Simulation summary

In the lab, CdTe (F-43m) shows a Poisson's ratio of 0.4, a longitudinal speed of sound of 3.4 km/s (zincblende, 300 K), a transverse speed of sound of 1.7 km/s (zincblende, 300 K) and a Debye temperature of 160 K (zincblende, calorimetric, low-temperature limit). We ran PBE on CdTe and found that its Poisson's ratio from the Hill-averaged bulk and shear moduli is 0.329, its longitudinal sound velocity vl (polycrystalline) is 3.126 km/s, its vt (polycrystal) is 1.577 km/s and its Debye temperature (elastic) is 159.6 K.

We ran PBE on rock-salt YP (space group Fm-3m) and found that its Poisson's ratio from the Hill-averaged bulk and shear moduli is 0.218, its longitudinal sound velocity vl (polycrystalline) is 6.160 km/s, its vt (polycrystal) is 3.699 km/s and its Debye temperature (elastic) is 429.9 K.

Measurements on Pt (Fm-3m) find a Poisson's ratio of 0.39, a longitudinal speed of sound of 3.96 km/s (polycrystal, 293 K), a transverse speed of sound of 1690 m/s (fcc) and a Debye temperature of 230 K (approximate value). We ran PBE on Pt and found that its Poisson's ratio from the Hill-averaged bulk and shear moduli is 0.407, its longitudinal sound velocity vl (polycrystalline) is 3.845 km/s, its vt (polycrystal) is 1.525 km/s and its Debye temperature (elastic) is 205.8 K.

We ran PBEsol on L12 NiAu3 and found that its Poisson's ratio from the Hill-averaged bulk and shear moduli is 0.424, its longitudinal sound velocity vl (polycrystalline) is 3.569 km/s, its vt (polycrystal) is 1.298 km/s and its Debye temperature (elastic) is 176.5 K.

When Si (Fd-3m) is measured, the Poisson's ratio is 0.22 (298 K), the Knoop hardness is 1100 kgf/mm² (298 K), the longitudinal speed of sound is 8.43 km/s (approximate), the transverse speed of sound is 5.4 km/s and the Debye temperature is 640 K (diamond, 300 K). We ran GFN1-xTB (tight binding) on Si and found that its Poisson's ratio from the Hill-averaged bulk and shear moduli is 0.264, its empirical-model Hv is 7.112 GPa, its longitudinal sound velocity vl (polycrystalline) is 8.319 km/s, its vt (polycrystal) is 4.712 km/s and its Debye temperature (elastic) is 556.9 K.

We ran r2SCAN on Ga4N3P (space group P-43m, no. 215) (constrained to the Al4N3P lattice) and found that its Poisson's ratio from the Hill-averaged bulk and shear moduli is 0.299, its longitudinal sound velocity vl (polycrystalline) is 7.394 km/s, its vt (polycrystal) is 3.955 km/s and its Debye temperature (elastic) is 565.2 K.

We ran PBE on SnSiO4 (space group C2221) (remark: doubtful) and found that its Poisson's ratio from the Hill-averaged bulk and shear moduli is 0.052.

When Heusler VFe2Al is calculated with r2SCAN, the Poisson's ratio from the Hill-averaged bulk and shear moduli is 0.223, the longitudinal sound velocity vl (polycrystalline) is 8.105 km/s, the vt (polycrystal) is 4.840 km/s and the Debye temperature (elastic) is 710.4 K.

When ZnCd3S4 (space group P-43m) is calculated with PBEsol, the Poisson's ratio from the Hill-averaged bulk and shear moduli is 0.357, the longitudinal sound velocity vl (polycrystalline) is 4.447 km/s, the vt (polycrystal) is 2.099 km/s and the Debye temperature (elastic) is 246.2 K.

We ran PBE on Rb2WI6 (space group Fm-3m, no. 225) and found that its Poisson's ratio from the Hill-averaged bulk and shear moduli is 0.308, its longitudinal sound velocity vl (polycrystalline) is 1.728 km/s, its vt (polycrystal) is 0.909 km/s and its Debye temperature (elastic) is 86.69 K.

Measurements on unstrained LiBr (NaCl structure, Fm-3m) find a Poisson's ratio of 0.255 (polycrystal, 298 K, Voigt-Reuss-Hill average of single-crystal constants, from single-crystal elastic constants) and a Debye temperature of 249 K (298 K, from elastic constants, from room-temperature elastic constants). Measurements on unstrained LiBr (rock salt, Fm-3m) find a longitudinal speed of sound of 3.613 km/s (300 K, Hill average of single-crystal elastic constants, ultrasonic pulse) and a transverse speed of sound of 2.083 km/s (295 K, Hill average of single-crystal elastic constants, ultrasonic pulse). When LiBr (space group Fm-3m) (on the lattice of LiCl) is calculated with SCAN, the Poisson's ratio from the Hill-averaged bulk and shear moduli is 0.264, the longitudinal sound velocity vl (polycrystalline) is 5.162 km/s, the vt (polycrystal) is 2.921 km/s and the Debye temperature (elastic) is 378.4 K.

When zincblende BeSe (space group F-43m, no. 216) is calculated with PBEsol, the Poisson's ratio from the Hill-averaged bulk and shear moduli is 0.224, the longitudinal sound velocity vl (polycrystalline) is 5.911 km/s, the vt (polycrystal) is 3.524 km/s and the Debye temperature (elastic) is 452.4 K.

Experimentally, Cu (Fm-3m) has a Poisson's ratio of 0.33 (fcc, polycrystal) and a longitudinal speed of sound of 4760 m/s, or 4.76 km/s (fcc). We ran PBE on Cu (remark: doubtful) and found that its Poisson's ratio from the Hill-averaged bulk and shear moduli is 0.338 and its longitudinal sound velocity vl (polycrystalline) is 4.847 km/s.

Experiment gives PbS (Fm-3m) a Poisson's ratio of 0.276 (isotropic average of measured elastic constants), a longitudinal speed of sound of 3.46 km/s (NaCl type), a transverse speed of sound of 1900 m/s (300 K, ultrasonic pulse-echo) and a Debye temperature of 225 K (cubic NaCl, calorimetric, three-dimensional Debye fit, 50 K to room temperature). We ran LDA on galena (PbS) (space group Fm-3m, no. 225) and found that its Poisson's ratio from the Hill-averaged bulk and shear moduli is 0.269, its longitudinal sound velocity vl (polycrystalline) is 3.809 km/s, its vt (polycrystal) is 2.142 km/s and its Debye temperature (elastic) is 242.0 K.

We ran LDA on TiGe (space group F-43m) (on the lattice of SnGe) and found that its Poisson's ratio from the Hill-averaged bulk and shear moduli is 0.456, its longitudinal sound velocity vl (polycrystalline) is 3.217 km/s, its vt (polycrystal) is 0.919 km/s and its Debye temperature (elastic) is 103.7 K.

When ordered Hf0.25Zr0.75C (space group Pm-3m, no. 221) is calculated with PBEsol, the Poisson's ratio from the Hill-averaged bulk and shear moduli is 0.207, the longitudinal sound velocity vl (polycrystalline) is 7.601 km/s, the vt (polycrystal) is 4.621 km/s and the Debye temperature (elastic) is 653.1 K.

When pyrite-type CdS2 is calculated with PBE, the Poisson's ratio from the Hill-averaged bulk and shear moduli is 0.332, the longitudinal sound velocity vl (polycrystalline) is 4.398 km/s, the vt (polycrystal) is 2.205 km/s and the Debye temperature (elastic) is 263.2 K.

When Y3InP4 (space group Pm-3m) is calculated with LDA, the Poisson's ratio from the Hill-averaged bulk and shear moduli is 0.265, the longitudinal sound velocity vl (polycrystalline) is 5.744 km/s, the vt (polycrystal) is 3.247 km/s and the Debye temperature (elastic) is 387.4 K.

When ZrTaCl6 (space group Fm-3m) is calculated with PBE, the Poisson's ratio from the Hill-averaged bulk and shear moduli is 0.304, the longitudinal sound velocity vl (polycrystalline) is 5.221 km/s, the vt (polycrystal) is 2.771 km/s and the Debye temperature (elastic) is 298.5 K.

Experimentally, Ge (Fd-3m) has a Poisson's ratio of 0.278 (close to -s12/s11, cube-axis value), a Knoop hardness of 800 kgf/mm² (diamond, 298 K), a longitudinal speed of sound of 5400 m/s, or 5.4 km/s, a transverse speed of sound of 3.1 km/s (293 K) and a Debye temperature of 370 K (diamond). When Ge is calculated with r2SCAN, the Poisson's ratio from the Hill-averaged bulk and shear moduli is 0.200, the empirical-model Hv is 8.295 GPa, the longitudinal sound velocity vl (polycrystalline) is 5.276 km/s, the vt (polycrystal) is 3.230 km/s and the Debye temperature (elastic) is 373.8 K.

When GdAuSn (space group F-43m, no. 216) is calculated with PBEsol, the Poisson's ratio from the Hill-averaged bulk and shear moduli is 0.296, the longitudinal sound velocity vl (polycrystalline) is 3.675 km/s, the vt (polycrystal) is 1.977 km/s and the Debye temperature (elastic) is 225.1 K.

When InN (wurtzite, P63mc) is measured, the Debye temperature is 660 K (calorimetric, calorimetry). We ran r2SCAN on B1 InN and found that its Poisson's ratio from the Hill-averaged bulk and shear moduli is 0.255, its longitudinal sound velocity vl (polycrystalline) is 6.309 km/s, its vt (polycrystal) is 3.620 km/s and its Debye temperature (elastic) is 514.1 K.

We ran PBEsol on KAlO2 (space group Fd-3m, no. 227) and found that its Poisson's ratio from the Hill-averaged bulk and shear moduli is 0.330.

Experiment gives LaIn3 (Pm-3m) a Debye temperature of 170 K (AuCu3 type, calorimetric, specific heat). We ran PBEsol on LaIn3 (space group Pm-3m) and found that its Poisson's ratio from the Hill-averaged bulk and shear moduli is 0.264, its longitudinal sound velocity vl (polycrystalline) is 3.654 km/s, its vt (polycrystal) is 2.070 km/s and its Debye temperature (elastic) is 231.2 K.

As measured, LiH (Fm-3m) has a Poisson's ratio of 0.089 (polycrystal, 298 K, 7Li isotope, Voigt average of single-crystal constants, ultrasound), a longitudinal speed of sound of 10.67 km/s (polycrystal, 298 K, 6Li isotope, ultrasound), a transverse speed of sound of 6.83 km/s (polycrystal, 298 K, 7Li isotope, Voigt average of single-crystal constants, ultrasound) and a Debye temperature of 1190 K (calorimetric, 7LiH, low-temperature value). We ran SCAN on LiH (space group Fm-3m, no. 225) and found that its Poisson's ratio from the Hill-averaged bulk and shear moduli is 0.072, its longitudinal sound velocity vl (polycrystalline) is 10.74 km/s, its vt (polycrystal) is 7.295 km/s and its Debye temperature (elastic) is 1179 K.

When BSb (space group F-43m) is calculated with PBE, the Poisson's ratio from the Hill-averaged bulk and shear moduli is 0.168, the empirical-model Hv is 12.65 GPa, the longitudinal sound velocity vl (polycrystalline) is 5.926 km/s, the vt (polycrystal) is 3.743 km/s and the Debye temperature (elastic) is 464.4 K.

When B2 MgY (space group Pm-3m) (started as Pmma) is calculated with MEAM (force field), the Poisson's ratio from the Hill-averaged bulk and shear moduli is 0.287, the longitudinal sound velocity vl (polycrystalline) is 4.597 km/s, the vt (polycrystal) is 2.510 km/s and the Debye temperature (elastic) is 279.2 K.

When BaPbTi2O6 (space group Fm-3m, no. 225) is calculated with PBE, the Poisson's ratio from the Hill-averaged bulk and shear moduli is 0.254, the longitudinal sound velocity vl (polycrystalline) is 6.551 km/s, the vt (polycrystal) is 3.763 km/s and the Debye temperature (elastic) is 531.8 K.

In experiments on PbTe (Fm-3m), the Poisson's ratio is 0.26, the longitudinal speed of sound is 2900 m/s (NaCl type), the transverse speed of sound is 1610 m/s (rock-salt, ultrasonic) and the Debye temperature is 125 K (cubic, single crystal). When altaite (PbTe) is calculated with PBE, the Poisson's ratio from the Hill-averaged bulk and shear moduli is 0.236, the longitudinal sound velocity vl (polycrystalline) is 2.988 km/s, the vt (polycrystal) is 1.756 km/s and the Debye temperature (elastic) is 176.7 K.

When half-Heusler ScNiSb (space group F-43m, no. 216) is calculated with PBEsol, the Poisson's ratio from the Hill-averaged bulk and shear moduli is 0.237, the longitudinal sound velocity vl (polycrystalline) is 5.600 km/s, the vt (polycrystal) is 3.286 km/s and the Debye temperature (elastic) is 412.1 K.

We ran LDA on FeSi-type RuSi (space group P2_13, no. 198) and found that its Poisson's ratio from the Hill-averaged bulk and shear moduli is 0.290, its longitudinal sound velocity vl (polycrystalline) is 6.819 km/s, its vt (polycrystal) is 3.711 km/s and its Debye temperature (elastic) is 527.3 K.

We ran PBEsol on LiPt7 (space group Fm-3m) and found that its Poisson's ratio from the Hill-averaged bulk and shear moduli is 0.333, its longitudinal sound velocity vl (polycrystalline) is 4.557 km/s, its vt (polycrystal) is 2.278 km/s and its Debye temperature (elastic) is 312.0 K.